| Formula | Symmetry | System | measured | Functional | Remark | Result |
|---|---|---|---|---|---|---|
| tetragonal Mn$_2$Al | I4/mmm, #139 | +1% biaxial (110) strain at constant perpendicular cell length | - | DFT-PBEsol | - | calculated E$_{gap}$ 0.00 eV |
| tetragonal SmCuGe | P4/nmm, #129 | - | - | N12 | not the ground state | net magnetic moment μ 1.92 μB per atom |
| trigonal RhCo$_4$Ni | P3m1, #156 | - | - | DFT (r2SCAN) | - | calculated E$_{gap}$ 0.00 eV |
| RbTl2TaSe4 | I-42m | - | - | optB88-vdW | - | atomic volume 33.2 A^3/atom |
| monoclinic Ti$_3$Se$_4$ | C2/m, #12 | P = 6 GPa | - | DFT-PBEsol | - | mean density of states in a window of roughly ±0.2 eV centred on E$_F$ 0.714 states/eV per atom; largest atomic spin magnetic moment 0.000 μB |
| tetragonal Sr2RuSnO6 | P4/mmm | - | - | SevenNet-l3i5 (machine-learned potential) | - | lowest zone-centre optic mode frequency (negative when imaginary) 33.01 cm-1 |
| SrNb2O6 | P-31m | - | SrNb2O6 (P21/c): volume 13.18 Å³/atom (diffraction) | hybrid DFT (HSE06) | - | atomic volume 14.4 A^3/atom |
| cubic MnCo$_2$In | Fm$\bar{3}$m, #225 | - | - | DFT (r2SCAN) | - | B$_0$ 121 GPa |